Calculated properties

formula	symmetry	system	theory	remark	result	experiment
orthorhombic YMnRuGe$_{2}$	F222, orthorhombic	-	DFT-HSE06	-	V/N 17.6 Å³/atom	-
hexagonal SrAg$_{3}$Al$_{2}$	P6/mmm, hexagonal	-	DFT (LDA)	-	calculated energy gap 0.00 eV	-
triclinic Bi$_{3}$SbO$_{8}$	P$\bar{1}$, triclinic	-	r2SCAN+D3(BJ)-ATM	-	electron effective mass m* 0.94 m0	-
tetragonal Cd$_{2}$HgTe$_{3}$	P$\bar{4}$m2, tetragonal	-	DFT-PBEsol	without LO-TO splitting	highest optical phonon frequency at Γ 156 cm⁻¹	-
monoclinic BaBi$_{2}$O$_{4}$	C2/m, monoclinic	-	HSE06+D3(BJ)	-	frequency of the lowest Γ-point optical mode (negative values denote imaginary frequencies) 42.44 cm⁻¹	-
tetragonal SiO$_{2}$	I$\bar{4}$2d, tetragonal	+2% axial strain in the [110] direction	HISS	-	calculated lowest direct bandgap 8.426 eV	unstrained SiO2 (P42/mnm): optical gap 8.75 eV (single crystal, 290 K, optical absorption threshold)
cubic LiZrPtGa	F$\bar{4}$3m, cubic	-	PET-MAD-S 1.6 (machine-learned potential)	-	bulk modulus B$_{0}$ 132 GPa	-
orthorhombic Hf$_{2}$ZrWN$_{4}$	Pmm2, orthorhombic	-	HISS	-	calculated energy gap 0.00 eV	-
tetragonal SrLa$_{2}$ZnO$_{5}$	I4/mcm, tetragonal	-	DFT-PBEsol	-	Debye temperature from elastic wave velocities 374.8 K	-
Li2O	Pnma	-	DFT-PBEsol	-	frequency of the lowest Γ-point optical mode (negative values denote imaginary frequencies) 161.2 cm⁻¹	-
orthorhombic Fe$_{2}$GaB$_{2}$	Cmmm, orthorhombic	-	r2SCAN+rVV10	doubtful: it includes the strain energy of another functional's geometry	heat of formation -0.16 eV/atom	-
orthorhombic Ca$_{2}$CdAsSb	Cmc2$_{1}$, orthorhombic	-	SevenNet-0 (machine-learned potential)	-	shear modulus (VRH average) 12.49 GPa; Hill Young's modulus E$_{H}$ 33.49 GPa; Poisson's ratio (Hill) 0.341; aggregate compressional wave velocity V$_{P}$ 3.355 km s⁻¹; transverse sound velocity v$_{t}$ of the polycrystalline aggregate 1.648 km s⁻¹; Debye temperature from elastic wave velocities 181.2 K	-
hexagonal Ba$_{5}$CaSr$_{2}$Ta$_{4}$O$_{18}$	P$\bar{6}$, hexagonal	-	MACE-MPA-0 (machine-learned potential)	-	V/N 16.8 Å³/atom	-
cubic Na$_{3}$TeF	Pm$\bar{3}$m, cubic	-2.4% biaxial strain parallel to (001)	HSE12+SOC	-	frequency of the lowest Γ-point optical mode (negative values denote imaginary frequencies) 111.8 cm⁻¹	-
tetragonal AgZrPd$_{2}$	P4/mmm, tetragonal	at the lattice parameters of MgZrPd$_{2}$	DFT-r2SCAN	-	electronic DOS in a window of about ±0.2 eV centered on the Fermi energy 0.607 states/eV per atom; average electron speed at the Fermi level 4.404 10⁵ m/s	-
rhombohedral LaGaO$_{3}$	R$\bar{3}$c, rhombohedral	+2.4% axial strain in the [1$\bar{1}$00] direction	DFT-HSE06	-	calculated energy gap 5.30 eV	unstrained LaGaO3 (Pnma): band gap 4.4 eV
orthorhombic ordered Cs$_{0.25}$K$_{0.75}$Cl	Cmmm, orthorhombic	+1.5% biaxial strain parallel to (010)	DFT-HSE06	-	longest Cl–neighbour distance in the first coordination sphere 3.435 Å; perpendicular strain ε$_{⊥}$ along the (010) normal -0.515 %	-
monoclinic CsInCl$_{2}$	C2/c, monoclinic	-	DFT-PBEsol	-	frequency of the lowest Γ-point optical mode (negative values denote imaginary frequencies) 28.12 cm⁻¹; average high-frequency dielectric constant 3.592; zero-frequency electronic refractive index (directional average) 1.895	-
ZrSnPtS6	P3m1	-	PET-OMAD-S+D3(BJ) (machine-learned potential)	doubtful: it relaxed to a cell whose proportions differ from the given one's by over 8%	V/N 19.1 Å³/atom	-
CdZnIn4O8	R3m	-	mBJ	-	calculated energy gap 2.18 eV	-
rhombohedral Li$_{2}$MgZnN$_{2}$	R3m, rhombohedral	-	PET-OMat-S (machine-learned potential)	-	shear modulus (VRH average) 79.49 GPa; Hill Young's modulus E$_{H}$ 190.6 GPa; second-order elastic constant C$_{11}$ 206.8 GPa; second-order elastic constant C$_{12}$ 47.17 GPa; second-order elastic constant C$_{13}$ 62.91 GPa; second-order elastic constant C$_{33}$ 190.7 GPa	-
stannite Cu2CdGeSe4	I-42m	-3.6% biaxial strain in the (001) plane	PBE0+SOC	-	calculated energy gap 1.53 eV	unstrained Cu2CdGeSe4 (tetragonal stannite, I-42m): band gap 1.2 eV (single crystal, 300 K, optical absorption)
tetragonal CoAuP	P4/nmm, tetragonal	-	DFT-PBEsol	without LO-TO splitting	highest optical phonon frequency at Γ 378 cm⁻¹	-
rhombohedral Cd$_{3}$BeS$_{3}$Te	R3m, rhombohedral	-	LC-ωPBE	-	bulk modulus B$_{0}$ 69 GPa	-